Computed values

Task: estimate the MACE-MPA-0 (machine-learned potential) result for Co₂NiSn₂S₂ [C2/m].
Answer: bulk modulus B_0 98 GPa

In the lab, GaAs (F-43m) shows a bulk modulus of 75.4 GPa (single crystal, 298 K, from single-crystal elastic constants).
Q: What does GFN1-xTB (tight binding) give for GaAs [P63/mmc]?
A: The bulk modulus B_0 is 65 GPa.

Task: estimate the SevenNet-l3i5 (machine-learned potential) result for ZnSn₂CuO₄ [P4mm].
Answer: bulk modulus B_0 77 GPa

Task: estimate the PET-OMAD-S (machine-learned potential) result for NbSiC₂ [P3m1].
Answer: bulk modulus B_0 195 GPa

Task: estimate the MACE-MPA-0 (machine-learned potential) result for LuSbO₃ [R3̄].
Answer: bulk modulus B_0 49 GPa

In the lab, ZnS (F-43m) shows a bulk modulus of 76 GPa (zincblende).
Q: What does Stillinger-Weber (force field) give for zinc-blende ZnS [F-43m]?
A: The bulk modulus B_0 is 79 GPa.

Task: estimate the MACE-MPA-0 (machine-learned potential) result for GdTiO₂S [P4/mmm].
Answer: bulk modulus B_0 132 GPa

Experimentally, AlRu (Pm-3m) has a bulk modulus of 208 GPa (polycrystal, experimental column of Table 8).
Task: estimate the rev-vdW-DF2 result for CsCl-type AlRu.
Answer: bulk modulus B_0 211 GPa

Task: estimate the rigid-ion Morse (force field) result for Sr₃Zr₂SnO₉ [P4/mmm].
Answer: bulk modulus B_0 173 GPa

Measurements on GeO2 (tetragonal, P42/mnm) at ambient pressure find a bulk modulus of 259 GPa.
Q: What does PET-OMat-S (machine-learned potential) give for rutile GeO₂ (P = 5 GPa)?
A: The bulk modulus B_0 is 231 GPa.

In the lab, WO3 (P21/c) shows a bulk modulus of 27 GPa.
Q: What does r2SCAN give for h-WO₃ [P6/mmm]?
A: The bulk modulus B_0 is 194 GPa.

Q: What does PET-MAD-S 1.6 (machine-learned potential) give for K₂MgF₄ [I4/mmm]?
A: The bulk modulus B_0 is 54 GPa.

Experimentally, Cu (Fm-3m) has a bulk modulus of 131 GPa (approximate).
Task: estimate the PBE result for Cu [Fm-3m].
Answer: bulk modulus B_0 139 GPa

Q: What does PET-OMAD-S (machine-learned potential) give for TaTi₃Si₃Ge [Pm]?
A: The bulk modulus B_0 is 152 GPa.

Task: estimate the PBEsol result for Fe₃Si [Pm3̄m] (remark: doubtful).
Answer: bulk modulus B_0 225 GPa

Task: estimate the PBE result for CdZnTe2 [R3m].
Answer: bulk modulus B_0 38 GPa